compound & space group & theory & average volume per atom [A^3/atom] & expt. \\
\hline
RhNbO4 & P-421m & r2SCAN & 11.2 & - \\
Ba8SnO6 & Cmcm & r2SCAN & 25.7 & - \\
TiMoTe4 & Pmn21 & r²SCAN+D4 & 27.6 & - \\
Sb(N3)3 & P-1 & r²SCAN+rVV10 & 14.1 & - \\
CsBe$_4$As$_3$ & P4/mmm & r²SCAN+rVV10 & 18.6 & - \\
TiAl3-type HfGa$_3$ & - & r2SCAN & 16.8 & volume = 17.01 Å³/atom (diffraction) \\
La$_3$MgAlO$_7$ & P6$_3$ & r²SCAN+U & 13.9 & - \\
Al$_2$VO$_5$ & Cmcm & HSE06 & 10.0 & - \\
Mg$_2$TiO$_3$ & R3m & r2SCAN & 9.4 & - \\
BaCaZnGa2GeO8 & Pc & r2SCAN & 14.0 & - \\
AlV$_2$O$_2$(BO$_3$) & Pbam & r²SCAN+U & 9.4 & - \\
PtCuZnGa & F$\bar{4}$3m & r²SCAN+rVV10 & 13.6 & - \\
Eu$_2$Te$_4$O$_{11}$ & C2/c & r2SCAN & 15.1 & volume = 14.77 Å³/atom (diffraction) \\
SmZr$_2$N$_3$ & P6$_3$mc & r2SCAN & 13.2 & - \\
ThSbF & I41md & r²SCAN+rVV10 & 22.9 & - \\
CrAsO4 & Pnma & HSE06 & 11.3 & - \\